{"compound": "cadmium diphosphide", "space_group": "I4122", "method": "evGW0@r²SCAN", "computed band gap [eV]": 1.44, "lab value": "CdP2 (P43212): band gap 2.02 eV (single crystal, 293 K)"}
{"compound": "CaHgC4N4S4", "space_group": "I-4", "method": "DD-RSH-CAM", "computed band gap [eV]": 4.78}
{"compound": "Al2NP", "space_group": "Cm", "system": "-2% uniaxial strain along [100]", "method": "SCAN", "computed band gap [eV]": 0.53}
{"compound": "Y5AlSb6", "space_group": "R3", "method": "HSEsol", "computed band gap [eV]": 0.00}
{"compound": "rutile tin(IV) oxide", "system": "ε_[001] = +1.2%, uniaxial", "method": "r2SCAN", "computed band gap [eV]": 1.65, "lab value": "SnO2 (P42/mnm): band gap 3.6 eV (n-type)"}
{"compound": "GaAs", "space_group": "P42/mnm", "system": "+2.4% biaxial strain in the (001) plane", "method": "GW (G0W0@HSE06)", "computed band gap [eV]": 1.21, "lab value": "unstrained GaAs (sphalerite, F-43m): band gap 1.43 eV (at Γ)"}
{"compound": "NaAgCdSnS4", "space_group": "I-4", "system": "lattice parameters set to NaAgZnSnS4 values", "method": "PBEsol", "computed band gap [eV]": 0.98}
{"compound": "Ca3AlGa2Si2TaO14", "space_group": "C2", "method": "PBEsol", "computed band gap [eV]": 4.24}
{"compound": "K2NaH2F", "space_group": "Cm", "system": "(001) biaxial strain, ε∥ = +2.4%, ε⊥ = 0", "method": "HSE06", "computed band gap [eV]": 4.24}
{"compound": "AlB2-type zirconium boride", "system": "applied [11-20]–[1-100] shear of +6.75%", "method": "HSE12+SOC", "computed band gap [eV]": 0.00}
{"compound": "AlGe2Sb", "space_group": "I-42d", "system": "on the lattice of GaGe2Sb", "method": "GW (G0W0@r²SCAN)", "computed band gap [eV]": 0.89}
{"compound": "AgCu8", "space_group": "I4/mmm", "system": "biaxial ε∥ = +0.8%, (001) plane", "method": "HSEsol", "computed band gap [eV]": 0.00}
{"compound": "BaSr3Ag4Se6", "space_group": "Cm", "method": "HSE06", "computed band gap [eV]": 1.84}
{"compound": "PbAl2ZrO6", "space_group": "P-3m1", "method": "B1WC", "computed band gap [eV]": 1.88}
{"compound": "Hf2PtPd", "space_group": "Amm2", "method": "r²SCAN+SOC", "computed band gap [eV]": 0.00}
{"compound": "Al2In2PAsSb2", "space_group": "Fmm2", "system": "ε_[100] = +1%, uniaxial", "method": "r2SCAN", "computed band gap [eV]": 0.68}
{"compound": "Cs2BaCaZnSe4", "space_group": "Cm", "method": "mBEEF", "computed band gap [eV]": 2.19}
{"compound": "Ca4GeAs", "space_group": "P4/mmm", "system": "lattice parameters set to Ca4SnAs values", "method": "HISS", "computed band gap [eV]": 0.00}
{"compound": "Ta3NbSb4O4", "space_group": "P1", "method": "PBEsol+DMFT", "computed band gap [eV]": 0.00}
{"compound": "NaLaIn2Cl6", "space_group": "R3", "method": "HSE06", "computed band gap [eV]": 4.62}
{"compound": "RbKSrCaSb2", "space_group": "Pmm2", "method": "LDA", "computed band gap [eV]": 1.18}
{"compound": "ZrHf3N4", "space_group": "I4/mmm", "method": "LDA", "computed band gap [eV]": 0.00}
{"compound": "CdGa2HfO6", "space_group": "P-3m1", "method": "r²SCAN+D3(BJ)", "computed band gap [eV]": 1.72}
{"compound": "KNaAsH", "space_group": "P3m1", "system": "lattice parameters set to KNaPH values", "method": "HSE06", "computed band gap [eV]": 1.60}